LiMoF4 [Cmmm]; r2SCAN+U; volume: 11.9 Å^3/atom
Ca2MnTaO6 [P21/c]; PBE; volume: 11.9 Å^3/atom
TmPd2Sb [Fm-3m]; r2SCAN; volume: 18.9 Å^3/atom
NaHfON [P21/m]; r2SCAN; volume: 12.6 Å^3/atom
Zr5Pt3Cu [P63/mcm]; r2SCAN; volume: 18.9 Å^3/atom
LiIrGa2 [Fm-3m]; PBE; volume: 14.1 Å^3/atom [measured: volume 13.53 Å³/atom (diffraction)]
NaZnH3 [Pbcm]; r2SCAN; volume: 11.4 Å^3/atom
Bi2HfO4Se [P4/nbm]; r2SCAN+rVV10; volume: 15.4 Å^3/atom
Na2S2O7 [C2]; PBE; volume: 14.1 Å^3/atom [measured: Na2S2O7 (P-1): volume 12.47 Å³/atom (diffraction)]
Mn2PdF6 [P42/mnm]; r2SCAN+U; volume: 13.4 Å^3/atom
Gd2Ta9Os9 [I4/m]; r2SCAN; volume: 16.9 Å^3/atom
NaFe2(PO4)2 [Pmma]; r2SCAN+U; volume: 11.1 Å^3/atom
AuIn2 [R-3m]; r2SCAN; volume: 24.7 Å^3/atom [measured: AuIn2 (Fm-3m): volume 22.91 Å³/atom (diffraction)]
Fe5Ir3 [Im-3m]; r2SCAN; volume: 13.2 Å^3/atom
CdInBr3 [Pnma]; r2SCAN+rVV10; volume: 29.4 Å^3/atom
Cs2AgAuCl6 [C2221]; r2SCAN+rVV10; volume: 30.2 Å^3/atom [measured: Cs2AgAuCl6 (Fm-3m): volume 28.53 Å³/atom (diffraction)]
Lu2PaS4 [P2/m]; r2SCAN; volume: 22.9 Å^3/atom
Tl3Fe4F13 [I4/mmm]; r2SCAN; volume: 13.5 Å^3/atom
K2TlAgF6 [Fm-3m]; r2SCAN; volume: 18.1 Å^3/atom
Cs2NaGaF6 [Fm-3m]; PBE; volume: 17.4 Å^3/atom
FeInO3 [R3m]; r2SCAN+U+rVV10; volume: 11.7 Å^3/atom [measured: FeInO3 (P63/mmc): volume 11.67 Å³/atom (296 K, diffraction)]
Tl2HgBr4 [Fd-3m]; r2SCAN+rVV10; volume: 37.3 Å^3/atom
Ti2NiCu [Pmmn]; PBE; volume: 14.0 Å^3/atom
NaSiBO4 [Pc]; PBE; volume: 11.1 Å^3/atom [measured: NaSiBO4 (P63): volume 10.25 Å³/atom (diffraction)]
NaBiSe2 [R-3m]; r2SCAN+rVV10; volume: 26.3 Å^3/atom
Ba2CeSbO6 [C2/m]; r2SCAN; volume: 15.9 Å^3/atom
MnPdCl6 [R-3]; PBE+U; volume: 23.3 Å^3/atom
rhombohedral ZnIn2S4 [R3m]; PBE; volume: 24.1 Å^3/atom [measured: volume 22.65 Å³/atom (diffraction)]
SrCeF6 [Fm-3m]; r2SCAN; volume: 24.1 Å^3/atom
BaCa2As2 [P-3m1]; r2SCAN+rVV10; volume: 32.5 Å^3/atom
KY2CuSe4 [Cmcm]; r2SCAN+rVV10; volume: 25.2 Å^3/atom
NaAg2EuTe4 [I4mm]; r2SCAN+rVV10; volume: 27.2 Å^3/atom